LDA+SOC predicts that RuW (Fd-3m) (remark: doubtful: it includes the strain energy of another functional's geometry) has a heat of formation of 0.1 eV atom⁻¹. r2SCAN+D3(BJ) predicts that 1T-TiSe2 (P-3m1) (at 1.5 GPa) (remark: without LO-TO splitting) has a highest phonon wavenumber at q = 0 (without LO–TO splitting) of 321 cm⁻¹. PBE gives CuOPbS (Pmmm) a heat of formation of -0.3 eV atom⁻¹. PBE predicts that AlGaO6Sc2 (P-6m2) ([0001] axis strained uniaxially by +1.6%) has a me* of 0.56 m_0. PET-MAD-S 1.6+D3(BJ) (machine-learned potential) predicts that a sheet of STeW (both in-plane lattice constants changed by +0.5%) (remark: without LO-TO splitting) has a highest phonon wavenumber at q = 0 (without LO–TO splitting) of 379 cm⁻¹. LDA gives KAs4O6I (P6/mmm) a V/N of 17 Å^3/atom. When it is measured, the volume is 18.45 Å³/atom (diffraction). WC gives BaCaCu2O4 (Amm2) a V/N of 14 Å^3/atom. PBE predicts that hafnium titanate (HfTiO4) (Cm) (+1% isotropic strain within the (010) plane) has a calculated lowest direct band-gap energy E_dir of 3.139 eV. PET-OMat-S (machine-learned potential) predicts that Al8C4OS3 (R3m) (+0.5% isotropic strain within the (0001) plane) has an E(ε) − E(0) of 0.679 meV per atom and a mean in-plane stress σ∥ (positive = tensile) of 1.430 GPa. PBEsol gives CoPd3GeSi3 (Pm) (+2% biaxial strain in the (001) plane) a cell parameter a of 5.609 Å, a b of 3.431 Å, a lattice parameter c of 5.952 Å, a crystal density of 7.756 g/cc, a ⟨dNN⟩ of 2.374 Å and a shortest Ge–neighbor distance in the first coordination shell of 2.389 Å. PET-OMat-S (machine-learned potential) gives Ga4AlP5 (Imm2) (-0.5% biaxial strain in the (010) plane) an E(ε) − E(0) of 0.582 meV per atom and a mean in-plane stress σ∥ (positive = tensile) of -0.876 GPa. PET-OMat-S (machine-learned potential) predicts that BrCl2Cu3 (Immm) has a bulk modulus K of 59 GPa. LDA predicts that zinc-blende GeSn (remark: doubtful) has a DOS within ~0.2 eV of EF of 0.042 states/eV per atom. PBE predicts that CPbSnTa (P3m1) has a V/N of 22 Å^3/atom. WC predicts that Ge2SiSn (P-4m2) ([001] axis strained uniaxially by +3.6%) has a V/N of 25 Å^3/atom. MEAM (force field) gives Fe2MnNi3 (Pmmm) (+1.5% isotropic strain within the (100) plane) an E(ε) − E(0) of 5.143 meV per atom and a mean in-plane stress σ∥ (positive = tensile) of 4.660 GPa. PBEsol gives CdS5Zn4 (R3m) ([0001] axis strained uniaxially by -1%) a mean transverse normal strain of 0.283 %. LDA predicts that Pt3SSe4Te (Cm) (at 2 gigapascals) has a V/N of 20 Å^3/atom. PBEsol gives AlIn4P5 (Cm) a V/N of 24 Å^3/atom. PBEsol predicts that cubic rubidium trifluorocadmate has a lowest Γ-point phonon frequency excluding acoustic modes (imaginary reported as negative) of 54.94 cm⁻¹ and a direction-averaged optical dielectric constant of 2.455. SevenNet-l3i5 (machine-learned potential) predicts that AgCo (Cmmm) has a heat of formation of 0.3 eV atom⁻¹. r2SCAN+rVV10 gives orthorhombic argentic fluoride a V/N of 14 Å^3/atom. Measurements on it find a volume of 13.59 Å³/atom (diffraction). PBEsol gives AuInSe2 (P3m1) a V/N of 28 Å^3/atom. LDA predicts that ReS4W (P-6m2) (at 2 gigapascals) has a DOS within ~0.2 eV of EF of 0.559 states/eV per atom.